HISS predicts that Se substituting for O in α-quartz GeO2 (space group P3121) (16.7% Se) has a theoretical widest DOS gap near the Fermi level E_F of 4.095 eV and a theoretical E_LUMO − E_HOMO of 4.095 eV. Experiment gives undoped GeO2 (hexagonal, quartz type, P3121) a band gap of 6.6 eV.
AM05 gives neutral interstitial oxygen (O_i) in Ba3OS2 (space group #164) (cell size N_atoms = 24) a theoretical widest DOS gap near the Fermi level E_F of 2.003 eV and a theoretical E_LUMO − E_HOMO of 2.003 eV.
LDA gives ordered In0.25Al0.75As0.25Sb0.75 (space group #1) a theoretical widest DOS gap near the Fermi level E_F of 0.285 eV and a theoretical E_LUMO − E_HOMO of 0.285 eV.
HSE06 predicts that iodine at the tellurium position (I_Te) in MgLi2GeTe4 (space group #82) (1 in every 16 substituted) has a theoretical widest DOS gap near the Fermi level E_F of 0.662 eV, a theoretical E_LUMO − E_HOMO of 0.652 eV, a total spin magnetic moment of the cell of 1 μ_B and a largest single-site spin moment (m_max) of 0.238 μ_B.
HSE06 gives As substituting for Se (next to 2 Cd and 2 Zn) in Cd3Zn5S5Se3 (space group Cm) (1 in 6) a theoretical widest DOS gap near the Fermi level E_F of 1.372 eV and a theoretical E_LUMO − E_HOMO of 0.000 eV.
HSE06 gives a neutral K vacancy in KAuBr6 (space group P-1) (32-atom cell) (remark: doubtful: the run may have ended in a false, metastable or unconverged electronic or spin state) a theoretical widest DOS gap near the Fermi level E_F of 1.532 eV, a theoretical E_LUMO − E_HOMO of 1.532 eV and a largest single-site spin moment (m_max) of 0.292 μ_B.
HSE06 predicts that Na substituting for Li (site 1 of 2) in Li2ZnSnS4 (space group Pc) (1 in 8) has a theoretical widest DOS gap near the Fermi level E_F of 3.404 eV and a theoretical E_LUMO − E_HOMO of 3.404 eV. Measurements on undoped Li2ZnSnS4 (Pc) find a band gap of 2.87 eV (powder, diffuse reflectance).
HSE06 predicts that Ga substituting for Zn (site 1 of 2) in MgCdZn2Te4 (space group I-4) (1 in 8) has a theoretical widest DOS gap near the Fermi level E_F of 1.616 eV and a theoretical E_LUMO − E_HOMO of 0.000 eV.
DD-r2SCANH gives FeRb3O3 (space group #12) a theoretical widest DOS gap near the Fermi level E_F of 4.772 eV, a theoretical E_LUMO − E_HOMO of 4.772 eV and a largest single-site spin moment (m_max) of 3.959 μ_B.
r2SCAN50 predicts that BiZn2ScO6 (space group #146) (remark: doubtful) has a theoretical widest DOS gap near the Fermi level E_F of 6.205 eV.
TPSSh predicts that Cd substituting for Zn in ZnSnAsSb (space group I212121) (1 in 10) (remark: doubtful) has a theoretical widest DOS gap near the Fermi level E_F of 0.314 eV and a theoretical E_LUMO − E_HOMO of 0.314 eV.
mBEEF predicts that aluminum at the gallium position (Al_Ga) in GaReSi (space group #129) (1 in every 16 substituted) has a theoretical widest DOS gap near the Fermi level E_F of 0.275 eV and a theoretical E_LUMO − E_HOMO of 0.275 eV.
r2SCAN+D3(BJ) gives silicon at the bismuth position (Si_Bi) (site 2 of 3) in Bi3SbTe6 (space group #11) (1 in every 12 substituted) a theoretical widest DOS gap near the Fermi level E_F of 0.316 eV and a theoretical E_LUMO − E_HOMO of 0.000 eV.
HSE12s gives Ga substituting for In in a sheet of InS (1 in 18) a theoretical widest DOS gap near the Fermi level E_F of 2.581 eV and a theoretical E_LUMO − E_HOMO of 2.581 eV.
HISS predicts that a neutral Se vacancy in Na2FeSe2 (space group Ibam) (30-atom cell) (remark: not the ground state; doubtful: the cells may differ in a second way, such as a distortion that only some of them made, so their differences needn't come from the stated change) has a theoretical widest DOS gap near the Fermi level E_F of 1.156 eV and a theoretical E_LUMO − E_HOMO of 1.156 eV.
OFR2 gives tantalum at the molybdenum position (Ta_Mo) in double perovskite MoCaSr2O6 (1 in every 4 substituted) a theoretical widest DOS gap near the Fermi level E_F of 2.454 eV and a theoretical E_LUMO − E_HOMO of 0.020 eV. As measured, undoped MoCaSr2O6 (P21/c) has a band gap of 2.7 eV (powder, diffuse reflectance).
rVV10 predicts that Hf3S5Te (space group #157) has a theoretical widest DOS gap near the Fermi level E_F of 0.750 eV and a theoretical E_LUMO − E_HOMO of 0.750 eV.
DD-r2SCANH gives manganese at the zinc position (Mn_Zn) (site 1 of 2) in ordered Mg0.4Cd0.2Zn0.4O (space group #44) (1 in every 10 substituted) a theoretical widest DOS gap near the Fermi level E_F of 2.963 eV, a theoretical E_LUMO − E_HOMO of 2.963 eV, a total spin magnetic moment of the cell of 5 μ_B and a largest single-site spin moment (m_max) of 4.298 μ_B.
HSE06 gives manganese at the copper position (Mn_Cu) in Cu2Sr2SSeF2 (space group #99) (1 in every 8 substituted) (remark: doubtful: the moment doesn't fit the electron count, so bands are partly filled on this k-mesh) a theoretical widest DOS gap near the Fermi level E_F of 2.043 eV, a theoretical E_LUMO − E_HOMO of 0.000 eV, a total spin magnetic moment of the cell of 4.25 μ_B and a largest single-site spin moment (m_max) of 3.932 μ_B.
r2SCAN+rVV10 predicts that ordered GeSe0.25Te0.75 (space group #8) has a theoretical widest DOS gap near the Fermi level E_F of 0.484 eV and a theoretical E_LUMO − E_HOMO of 0.484 eV.
HSE06 predicts that niobium at the platinum position (Nb_Pt) (site 1 of 2) in Pt2SnTiS8 (space group #10) (1 in every 4 substituted) has a theoretical widest DOS gap near the Fermi level E_F of 0.470 eV and a theoretical E_LUMO − E_HOMO of 0.000 eV.
HSE06 predicts that a neutral oxygen interstitial (O_i) in MgCa4Se5 (space group #166) (cell size N_atoms = 30) has a theoretical widest DOS gap near the Fermi level E_F of 3.066 eV and a theoretical E_LUMO − E_HOMO of 3.066 eV.
r2SCAN predicts that a neutral O vacancy (4-fold site) in LaLuO3 (space group P63/mmc) (30-atom cell) has a theoretical widest DOS gap near the Fermi level E_F of 3.047 eV and a theoretical E_LUMO − E_HOMO of 0.380 eV. When undoped LaLuO3 (perovskite, Pnma) is measured, the optical gap is 5.6 eV.
PBEsol predicts that Ge5Si2 (space group Cm) has a theoretical widest DOS gap near the Fermi level E_F of 0.336 eV and a theoretical E_LUMO − E_HOMO of 0.336 eV.